First-principles data

Measurements on O5PV (Pnma) find a volume of 11.87 Å³/atom (diffraction). According to DFT-PBEsol, O5PV (No. 15) has a volume of 11.4 Å³/atom.
At the rev-vdW-DF2 level, CGeSZn (No. 25) shows a volume of 15.8 Å³/atom.
According to DFT-PBEsol, cubic Laves phase Al2Lu has a volume of 18.9 Å³/atom.
According to DFT (LDA), SSe3Zn4 (No. 221) has a volume of 17.3 Å³/atom.
According to rigid-ion Morse (force field), BaCaO6Ti2 (No. 44) (remark: doubtful) has a volume of 12.2 Å³/atom.
According to DFT-PBE, La4N2O3 (No. 187) has a volume of 18.3 Å³/atom.
At the PET-OMat-S+D3(BJ) (machine-learned potential) level, CdO3Sn (No. 62) shows a volume of 12.4 Å³/atom.
At the MACE-MPA-0 (machine-learned potential) level, Mn3S4 (No. 227) (+1.2% biaxial strain in the (111) plane) shows a volume of 17.4 Å³/atom.
At the PET-OMAD-S (machine-learned potential) level, Hg2S3SeZn2 (No. 156) shows a volume of 22.9 Å³/atom.
When Cu2MgO3 (Pmmn) is measured, the volume is 9.94 Å³/atom (diffraction). According to CHGNet 0.3.0 (machine-learned potential), güggenite (Cu2MgO3) has a volume of 10.4 Å³/atom.
At the optB88-vdW level, Ge4S3Se5 (No. 5) shows a volume of 26.4 Å³/atom.
In experiments on S2W (R3m) at ambient pressure, the volume is 17.74 Å³/atom (diffraction). At the rev-vdW-DF2 level, S2W (No. 205) (at 0.5 GPa) shows a volume of 17.0 Å³/atom.
In the lab, unstrained AlAs (F-43m) shows a volume of 22.67 Å³/atom (diffraction). According to DFT-r2SCAN, wurtzite AlAs (P63mc) (+3% biaxial strain in the (0001) plane) has a volume of 24.0 Å³/atom.
According to GFN1-xTB (tight binding), AlAs4B3 (No. 25) has a volume of 17.8 Å³/atom.
At the PET-MAD-S 1.6 (machine-learned potential) level, L11 CuPt shows a volume of 13.6 Å³/atom.
At the PET-OMAD-S (machine-learned potential) level, ZrW2MoN4 (P2/m) (-3% biaxial strain in the (001) plane) shows a volume of 9.9 Å³/atom.
At the DFT-PBEsol level, AlIn2N4Sc (No. 82) shows a volume of 13.8 Å³/atom.
According to DFT-r2SCAN, In2GaP2Sb (P3m1) has a volume of 26.7 Å³/atom.
According to DFT-PBE, CdCo4MgO8 (No. 216) has a volume of 10.3 Å³/atom.
According to LAK, HgP2Ru (No. 160) (at 3 GPa) has a volume of 21.1 Å³/atom.
Experimentally, LaAlGe (I41md) has a volume of 23.23 Å³/atom (diffraction). According to revTPSS, LaAlGe (I41md) has a volume of 23.0 Å³/atom.
At the PBE+U level, BaGaGd (No. 62) shows a volume of 33.6 Å³/atom.
Measurements on unstrained MgMoO6Sr2 (P-1) find a volume of 12.29 Å³/atom (diffraction). At the r2SCAN+D3(BJ) level, tetragonal MgMoO6Sr2 (+2.4% uniaxial strain along [100]) shows a volume of 12.3 Å³/atom.
At the r2SCAN+D3(BJ) level, RbHg2AsSe (I-4m2) shows a volume of 33.6 Å³/atom.